| Formula | Symmetry | Case | Method | Remark | Atomic volume [Å^3/atom] | measured |
|---|---|---|---|---|---|---|
| D022 Al3Nb | I4/mmm | - | DFT-HSE06 | - | 15.7 | - |
| CuMgSb | P63/mmc | - | PET-MAD-S 1.6 (machine-learned potential) | - | 20.5 | CuMgSb (F-43m): volume = 19.55 Å³/atom (diffraction) |
| Ca3CdO4 | Pmmm | - | DFT-r2SCAN | - | 13.7 | - |
| LaNiRuSi2 | P4/nmm | - | DFT-PBEsol | - | 16.4 | - |
| BiGeRb | P63mc | - | DFT (LDA) | - | 33.7 | - |
| AlCoIrMn | P4/nmm | [001] axis strained uniaxially by +0.8% | DFT-PBEsol | - | 12.5 | - |
| AgAuCs2P2Rb2 | C2 | - | PET-OMat-S+D3(BJ) (machine-learned potential) | - | 32.2 | - |
| CuS | F-43m | - | DFT-PBEsol | - | 16.8 | CuS (P63/mmc): volume = 17.01 Å³/atom (diffraction) |
| F6Na2Ti | P-31m | - | DFT-PBEsol | - | 13.0 | F6Na2Ti (P-3m1): volume = 13.93 Å³/atom (diffraction) |
| AuCuSc3 | P2/m | - | PET-OMat-S (machine-learned potential) | - | 21.1 | - |
| PSeU | P4/nmm | [001] axis strained uniaxially by +1.6% | DFT-r2SCAN | - | 21.8 | unstrained PSeU (P4/nmm): volume = 21.30 Å³/atom (diffraction) |
| Sr2Ga2Bi | Cmmm | +3% biaxial strain in the (001) plane | DFT-HSE06 | - | 30.3 | - |
| BFe | Pnma | FM configuration | MS1 | - | 7.9 | BFe (Pnma): volume = 8.23 Å³/atom (300 K, diffraction) |
| OPRuY | P4/nmm | - | SevenNet-0 (machine-learned potential) | - | 15.7 | - |
| C8H7AsO2 | P21 | - | r2SCAN+D3(BJ) | - | 11.1 | - |
| FeLa2O6Zn | R-3 | - | DFT-PBEsol | doubtful | 11.5 | - |
| CaIn7MgSr | P-4m2 | - | PET-OMat-S (machine-learned potential) | - | 29.0 | - |
| C2Ge2Si3Sn | Cm | under an applied pressure of 6 GPa | PET-OMat-S (machine-learned potential) | - | 15.5 | - |
| delafossite PdCoO2 | R-3m | - | DFT-r2SCAN | - | 10.2 | - |
| InLaO3 | Pm-3m | - | DFT-r2SCAN | - | 14.2 | InLaO3 (Pnma): volume = 13.97 Å³/atom (295 K, diffraction) |
| HfO3 | Cmcm | - | DFT (LDA) | - | 11.3 | - |
| Ni3Pt2Si4 | P3m1 | - | HISS | doubtful: it relaxed to a cell whose proportions differ from the given one's by over 8% | 13.6 | - |
| Al4Cu5Pt | P3m1 | - | DFT-HSE06 | - | 13.9 | - |
| AsAu2PSr2 | P-6m2 | - | WC | - | 23.5 | - |
| C8H6N2O2S4 | P-1 | under an applied pressure of 4 GPa | rVV10 | - | 10.4 | C8H6N2O2S4 (P-1) at ambient pressure: volume = 12.81 Å³/atom (298 K, diffraction) |
| A15 SnV3 | - | - | DFT-PBEsol | - | 14.7 | volume = 15.44 Å³/atom (diffraction) |
| As4BIn3 | Amm2 | - | DFT-PBEsol | - | 24.2 | - |
| C8H26B2N4 | P-1 | - | r2SCAN+D3(BJ) | - | 7.4 | - |
| Ge2NbSi2W | C2/m | under an applied pressure of 10 GPa | PET-OMAD-S (machine-learned potential) | - | 13.9 | - |
| Sr4Ca4Mg3Ag | P1 | - | DFT-r2SCAN | - | 39.9 | - |
| Al2Cu2IrPtTi2 | P-4m2 | - | DFT-PBEsol | - | 13.9 | - |
| Ti3Pd5 | P4/mmm | -2.4% uniaxial strain along [100] | EAM (force field) | - | 16.4 | - |